{"formula": "AlNbRu2", "sg": "P4/mmm", "xc": "SevenNet-0 (machine-learned potential)", "elastic constant C44 [GPa]": 49.86, "Poisson's ratio (Hill average)": 0.397, "longitudinal speed of sound in a polycrystal [km/s]": 5.741, "transverse speed of sound in a polycrystal [km/s]": 2.372, "elastic Debye temperature [K]": 325.9}
{"formula": "BiLi6Sb", "sg": "Pmmn", "case": "superlattice, 2/2 stacking", "xc": "r2SCAN", "remark": "doubtful", "lattice constant a [Å]": 4.670}
{"formula": "BN", "sg": "F-43m", "case": "+1.5% biaxial strain in the (001) plane", "xc": "r2SCAN", "volume [Å³/atom]": 6, "measured": "unstrained BN (F-43m): volume = 5.91 Å³/atom (diffraction)"}
{"formula": "NbW", "sg": "Pm-3m", "xc": "PBEsol", "phonon-limited resistivity at 300 K [μΩ cm]": 4}
{"formula": "Ag2CuRu", "sg": "P3m1", "xc": "PBEsol", "energy of formation [eV/atom]": 0.3}
{"formula": "sphalerite (SZn)", "case": "uniaxially strained by +0.75% along [111]", "xc": "PBEsol", "bulk modulus [GPa]": 78, "measured": "unstrained SZn (sphalerite, F-43m): bulk modulus = 76.5 GPa"}
{"formula": "berndtite (S2Sn)", "sg": "P-3m1", "case": "(0001) in-plane biaxial strain of +1.5%", "xc": "r2SCAN+rVV10", "mean electron mass [m_e]": 0.43}
{"formula": "B2 RuGa", "sg": "Pm-3m", "xc": "PBEsol", "density [g/cm³]": 10.62, "mean distance to the nearest neighbour [Å]": 2.589, "lattice constant a [Å]": 2.989, "mean distance from the Ga site to its 8 nearest neighbours [Å]": 2.589, "measured": "a = 3.01 Å (diffraction)"}